First-principles data

When Mo3Al [Immm] is calculated with LAK (remark: doubtful: it includes the strain energy of another functional's geometry), the enthalpy of formation is -0.1 eV per atom.
We ran r2SCAN on fluorite-type PtAl2 [Fm-3m] and found that its enthalpy of formation is -1.0 eV per atom. Experiment gives it a formation enthalpy of -252 kJ/mol (quoted from the de Boer and Pretorius compilations).
We ran PET-OMAD-S (machine-learned potential) on AgAl3 [I4/mmm] and found that its enthalpy of formation is 0.0 eV per atom.
When HfTi2CN2 [P-3m1] is calculated with r2SCAN, the enthalpy of formation is -1.7 eV per atom.
We ran LDA on moissanite-6H (SiC) (started as P63mc) (remark: doubtful: it includes the strain energy of another functional's geometry) and found that its enthalpy of formation is -0.3 eV per atom. When SiC (P63mc) is measured, the formation enthalpy is -65.2 kJ/mol (6H, 298 K).
When TaVMoP3 [P3m1] is calculated with PET-OMat-S (machine-learned potential), the enthalpy of formation is -0.8 eV per atom.
When HfNb2N3 [I4/mmm] is calculated with r2SCAN, the enthalpy of formation is -1.4 eV per atom.
We ran PBEsol on Mg3PbSe4 [Pm-3m] and found that its enthalpy of formation is -1.0 eV per atom.
When NaNGeO [R3m] is calculated with vdW-DF2, the enthalpy of formation is -0.5 eV per atom.
When TiTaZrAl5 [P4/mmm] is calculated with r2SCAN, the enthalpy of formation is -0.4 eV per atom.
We ran PBEsol on KSnSb [P63mc] and found that its enthalpy of formation is -0.3 eV per atom.
When ZrCoAs [F-43m] is calculated with PET-OMat-S (machine-learned potential), the enthalpy of formation is -0.9 eV per atom.
When half-Heusler LuAuSn is calculated with r2SCAN (remark: doubtful: it includes the strain energy of another functional's geometry), the enthalpy of formation is -0.9 eV per atom.
When HfZr2N3 [I4/mmm] is calculated with PW91, the enthalpy of formation is -2.0 eV per atom.
We ran PET-OMAD-S (machine-learned potential) on WSiAs [P4/nmm] and found that its enthalpy of formation is -0.2 eV per atom.
We ran PET-OMAD-S (machine-learned potential) on C15 ZrMo2 [Fd-3m] and found that its enthalpy of formation is -0.1 eV per atom. As measured, it has a formation enthalpy of -17.4 kJ/mol, or -0.06011 eV/atom (powder, high-temperature direct synthesis calorimetry).